First-principles data

With HSE06, we obtain for TlTeI3 (P21/c) a calculated minimum direct band gap of 1.94 eV, a mass density of 5.08 g/cm³ and a formation energy ΔE_cp relative to the most competing phases of 41 meV per atom.
With HSE06, we obtain for Sr6Y2Al4O15 (C2, no. 5) a calculated minimum direct band gap of 5.87 eV.
Calculations on RbNaTa2O6 (P4/mmm, no. 123) with HSE06 yield a calculated minimum direct band gap of 3.80 eV.
With HSE06, we obtain for Mn5O8 (C2/m, no. 12) a calculated minimum direct band gap of 2.31 eV.
With HSE06, we obtain for Cu2ZnSiTe2S2 (C2, no. 5) a calculated minimum direct band gap of 1.80 eV, a mass density of 5.04 g/cm³ and a formation energy ΔE_cp relative to the most competing phases of 44 meV per atom.
Calculations on SrLa2Mg3Sb2O12 (P1, no. 1) with r2SCANh yield a calculated minimum direct band gap of 5.33 eV, a mass density of 5.95 g/cm³ and a formation energy ΔE_cp relative to the most competing phases of 35 meV per atom.
With HSE06, we obtain for Al2GeSe (P-4m2, no. 115) a calculated minimum direct band gap of 1.21 eV, a mass density of 3.58 g/cm³ and a formation energy ΔE_cp relative to the most competing phases of 26 meV per atom.
Calculations on CsCuZrS3 (Cmcm, no. 63) with HSE06 yield a calculated minimum direct band gap of 1.56 eV, a calculated E_g (with SOC) of 1.56 eV, a mass density of 4.39 g/cm³ and a formation energy ΔE_cp relative to the most competing phases of -71 meV per atom. Experimentally, it has a band gap of 1.42 eV (diffuse reflectance).
With HSE06, we obtain for BaZr4(AsO4)6 (R-3, no. 148) a calculated minimum direct band gap of 6.49 eV and a calculated E_g (with SOC) of 6.46 eV.
Calculations on Bi4O7 (P-1, no. 2) with HSEsol yield a calculated minimum direct band gap of 2.50 eV, a calculated E_g (with SOC) of 2.33 eV, a mass density of 9.45 g/cm³ and a formation energy ΔE_cp relative to the most competing phases of -13 meV per atom. In the lab, Bi4O7 (P-1) shows a band gap of 1.89 eV (optical gap quoted from earlier work) and a band gap of 1.82 eV (powder, UV-vis diffuse reflectance).
Calculations on NaAlSnS4 (I-4, no. 82) with HSE06 yield a calculated minimum direct band gap of 3.88 eV, a mass density of 2.67 g/cm³ and a formation energy ΔE_cp relative to the most competing phases of 12 meV per atom.
Calculations on BaCu2SnSe4 (Ama2, no. 40) with r2SCAN+rVV10 yield a calculated minimum direct band gap of 0.82 eV. In the lab, BaCu2SnSe4 (Ama2) shows a band gap of 1.72 eV (powder).
With HSE06, we obtain for NOF (P2_12_12_1, no. 19) a calculated minimum direct band gap of 5.13 eV.
With HSE06, we obtain for BaSc2Si3O10 (P2_1/m, no. 11) a calculated minimum direct band gap of 6.88 eV.
Calculations on Al2GeS (I-42d, no. 122) with HSE06 yield a calculated minimum direct band gap of 2.13 eV.
Calculations on ZnIn2SnP4 (I-42m, no. 121) with HSE06 yield a calculated minimum direct band gap of 1.52 eV and a calculated E_g (with SOC) of 1.48 eV.